Computed values

Formula & Symmetry & System & Method & Result & experiment \\
\hline
InLuTe$_3$ & Cmc2$_1$, No. 36 & - & DFT-r2SCAN & calculated smallest valence-to-conduction band gap at the same k-point 1.055 eV & - \\
AlCuBr$_4$ & I-4, No. 82 & - & DFT-HSE06 & calculated smallest valence-to-conduction band gap at the same k-point 4.236 eV; G$_{VRH}$ 5.25 GPa; VRH Young's modulus 12.47 GPa; elastic constant C$_{11}$ 11.44 GPa; elastic constant C$_{12}$ 0.45 GPa; elastic constant C$_{13}$ 6.62 GPa & AlCuBr4 (P-42c): optical gap 4.39 eV (powder, diffuse reflectance onset) \\
BaSr3Zr4O12 & Amm2 & - & DFT-HSE06 & calculated smallest valence-to-conduction band gap at the same k-point 4.976 eV & - \\
SnZnGePAs & P1, No. 1 & (001) in-plane biaxial strain of +2% & HSE03+SOC & calculated smallest valence-to-conduction band gap at the same k-point 0.489 eV & - \\